Calculated properties

We ran optB86b-vdW on YMnO3 in P6_3cm and found that its atomic volume is 12.3 Å³ per atom. Experiment gives YMnO3 (P63cm) a volume of 12.52 Å³/atom (200 K, diffraction).
We ran GGA-PBE on BaZnOS in Cmcm and found that its ΔH_f is -1.80 eV/atom.